Calculated properties

Calculations on Sr6Sn2O [No. 14] with HSEsol (remark: doubtful) yield a computed largest energy gap near the Fermi level of 0.473 eV and a computed HOMO-LUMO energy gap ΔEHL of 0.473 eV.
Calculations on Pb replacing Ga (PbGa) (site 2 of 2) in Ga4Al3P7 [No. 44] (site fraction 1/8) with HSE yield a computed largest energy gap near the Fermi level of 1.210 eV and a computed HOMO-LUMO energy gap ΔEHL of 0.000 eV.
Calculations on Ca2MnSe3 [No. 63] with HSE yield a computed largest energy gap near the Fermi level of 2.424 eV, a computed HOMO-LUMO energy gap ΔEHL of 2.424 eV and a largest on-site spin moment of 4.390 Bohr magnetons.
Measurements on undoped Ca3SiO (Imma) find a band gap of 0.87 eV (powder, diffuse reflectance). With HSE, we obtain for Pd substituting for Ca (10-fold site) in Ca3SiO [Imma] (1 in 18) a computed largest energy gap near the Fermi level of 0.573 eV and a computed HOMO-LUMO energy gap ΔEHL of 0.000 eV.
Calculations on neutral H in an interstitial position (H_i) in KAg3CdC6N6 [No. 149] (calculated in a cell of 34 atoms) with PBE0 (remark: doubtful) yield a computed largest energy gap near the Fermi level of 2.261 eV.
With HSE, we obtain for a neutral Cu interstitial in Zn4SSe3 [P3m1] (32-atom cell) (remark: doubtful) a computed largest energy gap near the Fermi level of 1.801 eV, a total magnetic moment per cell of 0.000 Bohr magnetons and a largest on-site spin moment of 0.000 Bohr magnetons.
With HSE, we obtain for Na3WO4Cl [No. 129] a computed largest energy gap near the Fermi level of 6.268 eV and a computed HOMO-LUMO energy gap ΔEHL of 6.268 eV.
Calculations on a neutral Ba interstitial in BaRuSbO6 [P312] (27-atom cell) with HSE (remark: doubtful) yield a computed largest energy gap near the Fermi level of 1.436 eV.